Calculated properties

r²SCAN run on ReAu3AlSi [P4/nmm] finished: density ρ = 14.87 g/cm^3, decomposition energy ΔEd (compound minus competing phases) = 6 meV per atom, cohesive energy per atom = 4.63 eV/atom, electronic DOS g(EF) = 0.19 per eV per atom
GGA-PBEsol run on CdSnSe2 [Pnma] finished: density ρ = 5.96 g/cm^3, decomposition energy ΔEd (compound minus competing phases) = 45 meV per atom
r2SCAN+rVV10 run on Hf16Ta4TlC16Sb8 [R3m] finished: theoretical bandgap energy = 0.00 eV
r2SCAN+rVV10 run on Al4SbAs3 [P6_3mc] finished: G = 40 GPa, Young's modulus = 100 GPa
r²SCAN run on FeCo3B4 [Pm] finished: theoretical bandgap energy = 0.00 eV
r2SCAN+rVV10 run on Sr2GaAl [Amm2] finished: total magnetic moment per atom = 0.00 μB per atom
r2SCAN+U run on AlMoO3 [P21/m] finished: theoretical minimum direct energy gap = 3.51 eV, theoretical band gap with SOC = 3.44 eV
r²SCAN run on Lu5Pd2Cu [I4/mcm] finished: formation energy from the elements = -0.51 eV/atom
r²SCAN run on (01-13) Co7Ge2 surface [P-3m1] finished: surface energy σ = 1.72 J m⁻²
r²SCAN run on Bi2CdO4 [I4/mmm] finished: total magnetic moment per atom = 0.00 μB per atom
the study of a defect in HSE06 (on r2SCAN's structures) run on Y2(AsO4)(PO4) [I-4m2], substitutional Zr impurity at the Y site finished: impurity donor depth below the bottom of the conduction band with the HSE06 hybrid functional = 2.10 eV, acceptor transition level of the defect above the valence band maximum (HSE06) = 4.43 eV, deepest defect level from the nearest band edge (HSE06) = 2.10 eV
r2SCAN+rVV10 run on Pt14Te25 [P3] finished: bulk modulus K = 67 GPa
r²SCAN run on La6Zr21C26 [Fm-3m] finished: density ρ = 6.64 g/cm^3, decomposition energy ΔEd (compound minus competing phases) = 194 meV per atom, cohesive energy per atom = 7.09 eV/atom, electronic DOS g(EF) = 0.23 per eV per atom
r²SCAN run on CeUSb2 [Fd-3m] finished: density ρ = 7.88 g/cm^3, decomposition energy ΔEd (compound minus competing phases) = 16 meV per atom, cohesive energy per atom = 4.69 eV/atom, electronic DOS g(EF) = 0.30 per eV per atom
r²SCAN run on Co2Pt5Cu [I4/mmm] finished: atomic volume = 13.9 Å³/atom
r²SCAN run on h-BN-type ZnO [P6_3/mmc] finished: atomic volume = 11.3 Å³/atom; vs experiment: ZnO (P63mc): volume 11.90 Å³/atom (298 K, diffraction)